Calculated properties

formula; space group; system; theory; remark; result; expt.
CS3Zn; R-3c, rhombohedral; -; MACE-MPA-0+D3(BJ) (machine-learned potential); -; bulk modulus 69 GPa; -
C4Hf2NbTa; P4/mmm, tetragonal; -; GGA-PBEsol; -; bulk modulus 291 GPa; -
cubic BaCl2; -; at 6 GPa; GGA-PBEsol; -; hole mass (harmonic mean over directions) 0.961 m_e; -
rock-salt CTi; Fm-3m, cubic; at 6 GPa; GGA-PBEsol; -; bulk modulus 292 GPa; CTi (cubic, Fm-3m) at ambient pressure: bulk modulus 242 GPa (polycrystal, 293 K)
TiCuAl; I4mm; -; r²SCAN; -; bulk modulus 134 GPa; -
YScP2O8; I-4m2; -; LDA; -; electron effective mass 2.75 electron masses; -
Li5Zn2; R-3m; on the lattice of Li5Sn2; GGA-PBEsol; -; "mean distance to the nearest neighbour 2.748 Å; mean distance from the Zn site to its 14 nearest neighbours 3.017 Å"; -
BaCa3S4; Pm-3m, cubic; -; GGA-PBE; -; formation energy -2.05 eV per atom; -
α-Sc; -; -; PET-OMAD-S (machine-learned potential); -; bulk modulus 48 GPa; bulk modulus 56.7 GPa (α, hcp, 300 K)
HfN4Nb2W; P-6m2, hexagonal; -; GGA-PBE; -; density of states within about 0.2 eV of the Fermi level 0.362 states/eV per atom; -
Li2NaP; Fm-3m, cubic; -; r²SCAN; -; computed band gap 1.94 eV; -
B1 CsF; -; -; PET-OMAD-S (machine-learned potential); without LO-TO splitting; highest zone-center phonon 112 cm⁻¹; CsF (Fm-3m): highest zone-centre phonon 127 cm⁻¹ (film, far-infrared transmission)